At the r2SCAN+rVV10 level, barium sulphate (Pnma) shows a rigidity modulus μ of the isotropic aggregate of 22.9 GPa, a Young's modulus of a randomly oriented polycrystal of 61.4 GPa, a ν (polycrystalline) of 0.338, a single-crystal elastic constant C11 of 105 GPa, a single-crystal elastic constant C12 of 58.3 GPa and a single-crystal elastic constant C13 of 36.1 GPa. Experiment gives BaSO4 (Pnma) a shear modulus of 23.8 GPa (barite, isotropic polycrystalline average), a Young's modulus of 57.8 GPa (barite, polycrystal, natural massive barite) and a Poisson's ratio of 0.32 (barite).
According to vdW-DF3-opt2, H2 Mg7 O16 Si4 (C2) (remark: in the model cell's axes, which needn't be the real crystal's) has a single-crystal elastic constant C11 of 254 GPa, a single-crystal elastic constant C12 of 65.2 GPa, a single-crystal elastic constant C13 of 86.1 GPa, a single-crystal elastic constant C33 of 276 GPa, a single-crystal elastic constant C44 of 87.7 GPa and a single-crystal elastic constant C66 of 83.0 GPa.
According to DFT-HSE06, beta-gallium monosulfide has a heat of formation of -0.76 eV/atom. Experimentally, it has a formation enthalpy of -46.4 kcal/mol (298 K, combustion calorimetry).
According to optB86b-vdW, CsCl-type MgAg has a single-crystal elastic constant C33 of 87.4 GPa, a single-crystal elastic constant C44 of 51.0 GPa and a single-crystal elastic constant C66 of 51.0 GPa. Experimentally, MgAg (Pm-3m) has a C44 of 48 GPa (B2, single crystal, 298 K).
According to r2SCAN+D4, Cu2 O5 S2 Sc2 Sr3 (I4/mmm) has a heat of formation of -2.68 eV/atom.
According to HSE06+D3, LiFePO4 (Pnma) (remark: D3 may have made this false) has a high-frequency relative permittivity of 2.94.
According to rVV10, natrotantite (Na2Ta4O11) has an atomic volume of 12.5 Å3/atom. Experimentally, Na2Ta4O11 (R-3c) has a volume of 11.99 Å³/atom (diffraction).
At the BEEF-vdW level, C15 HfCo2 (Fd-3m) shows a cell parameter a of 6.923 angstrom. In the lab, it shows a = 6.908 Å (MgCu2 type).
At the rev-vdW-DF2 level, cubic vacancy-ordered double perovskite rubidium hexaiodotellurate(IV) shows a heat of formation of -0.78 eV/atom.
At the TASK level, pyrite-type OsS2 (Pa-3) (on the r2SCAN structure) shows a calculated min. direct gap of 0.55 eV.
According to DFT-r2SCAN, D024 TiPd3 has a crystal cohesive energy of 4.90 eV/atom.
According to r2SCAN+D4, orthorhombic perovskite samarium scandium oxide has a heat of formation of -3.89 eV/atom.
At the rVV10 level, Co1 Li3 Mn1 Ni1 O6 (C2) (remark: without LO-TO splitting) shows an ω_max(Γ) of 566 cm^-1.
According to BEEF-vdW, CsCl-type caesium auride (Pm-3m) has an atomic volume of 45.3 Å3/atom. As measured, CsAu (Pm-3m) has a volume of 38.60 Å³/atom (293 K, diffraction).
At the G₀W₀@HSE06 level, tetragonal CsPb2Br5 (at the r2SCAN+rVV10 geometry) shows a calculated min. direct gap of 5.24 eV.
At the revPBE level, zirconium trisulphide (P21/m) (remark: without LO-TO splitting) shows an ω_max(Γ) of 524 cm^-1. As measured, it has a highest zone-centre phonon of 530 cm⁻¹ (Raman).
At the optB88-vdW level, silicon diphosphate (Pa-3) shows a cell parameter a of 7.688 angstrom. Experimentally, it has a = 7.48 Å (K6_1 type).
At the optB88-vdW level, Cr (Im-3m) shows a K0 of 199 GPa. Measurements on it find a bulk modulus of 160.2 GPa.
At the r2SCANh level, sulvanite Cu3VS4 (P-43m) (structure relaxed at the r²SCAN level) shows a calculated min. direct gap of 2.20 eV.
According to vdW-DF2, caesium bismuth telluride (C2/m) has an atomic volume of 42.5 Å3/atom. In experiments on it, the volume is 36.49 Å³/atom (293 K, diffraction).
According to r2SCAN0, Eu1 Ge3 Ir1 (I4mm) has a spin moment per Eu atom of 6.92 Bohr magnetons.
According to rVV10, V (Im-3m) has a magnetic moment of 0.00 μ_B/atom.
At the revTPSS level, orthorhombic silicon(IV) sulfide (remark: it relaxed far from the starting structure) shows a cell parameter a of 6.931 angstrom, a b of 12.330 angstrom and a lattice constant c of 5.558 angstrom. In experiments on SiS2 (Ibam), a = 5.564 Å (structure determination, on the paper's own axes).
At the vdW-DF2 level, Ga1 S9 Sb1 Tb4 (Aea2) (remark: 4f levels left out) shows a calculated band gap of 2.11 eV. As measured, Ga1 S9 Sb1 Tb4 (Aea2) has a band gap of 2.44 eV (orthorhombic).